DFT results

[r2SCAN+U] triclinic Lu16Cu15NiO48 [P-1, triclinic]: volume per atom = 10.8 Å³/atom
[r2SCAN+rVV10] orthorhombic La2IrGa [Amm2, orthorhombic]: volume per atom = 25.4 Å³/atom
[r²SCAN] orthorhombic Sr3NdMn2O8 [Amm2, orthorhombic]: volume per atom = 13.0 Å³/atom
[r²SCAN] inverse spinel LiAl5O8: volume per atom = 8.8 Å³/atom
[HSEsol] rhombohedral NbGe38Sb7I8 [R3, rhombohedral]: volume per atom = 23.4 Å³/atom
[GGA-PBEsol] rhombohedral Ta2NbC2 [R-3m, rhombohedral]: volume per atom = 12.6 Å³/atom
[r2SCAN+rVV10] monoclinic CsNi2As2 [C2/m, monoclinic]: volume per atom = 22.6 Å³/atom
[r²SCAN] rhombohedral Zr30Sn18Si5Sb [R-3m, rhombohedral]: volume per atom = 21.5 Å³/atom
[HSE06+D3] orthorhombic Y2MoTe3O12 [Pnma, orthorhombic]: volume per atom = 13.6 Å³/atom [expt.: volume = 13.95 Å³/atom (298 K, diffraction)]
[r²SCAN] cubic GaMo4Se8: volume per atom = 20.7 Å³/atom [expt.: volume = 20.20 Å³/atom (65 K, diffraction)]
[r2SCAN+rVV10] cubic CoScTe [F-43m, cubic]: volume per atom = 18.0 Å³/atom
[HSEsol] monoclinic Ca5Pb2SnBr16 [Cm, monoclinic]: volume per atom = 35.4 Å³/atom
[r2SCAN+rVV10] rhombohedral TiP2Se6 [R3, rhombohedral]: volume per atom = 25.7 Å³/atom
[r²SCAN] trigonal Mo2Ga2C [P-3m1, trigonal]: volume per atom = 14.3 Å³/atom
[r²SCAN] orthorhombic MoRu6Al5 [Immm, orthorhombic]: volume per atom = 13.5 Å³/atom
[r²SCAN] hexagonal TiMoC2 [P6_3/mmc, hexagonal]: volume per atom = 10.1 Å³/atom
[HSE] Sr3La4O9 [Cc]: volume per atom = 16.3 Å³/atom
[r2SCAN+rVV10] monoclinic Au3In20VSe32 [Cm, monoclinic]: volume per atom = 28.3 Å³/atom
[r2SCANh] rhombohedral Bi3ScO6 [R-3, rhombohedral], NM calculation: volume per atom = 16.0 Å³/atom
[r²SCAN] tetragonal Ba2SrIn2O6 [I4/mmm, tetragonal]: volume per atom = 16.6 Å³/atom
[r²SCAN] hexagonal FeNb4S8 [P6_3/mmc, hexagonal]: volume per atom = 18.2 Å³/atom
[r²SCAN] rhombohedral MgAl28O42 [R-3, rhombohedral], NM calculation: volume per atom = 8.7 Å³/atom
[r²SCAN] orthorhombic V2FeGe [Ama2, orthorhombic]: volume per atom = 12.7 Å³/atom
[r²SCAN] tetragonal Sr4As2O [I4/mmm, tetragonal]: volume per atom = 27.4 Å³/atom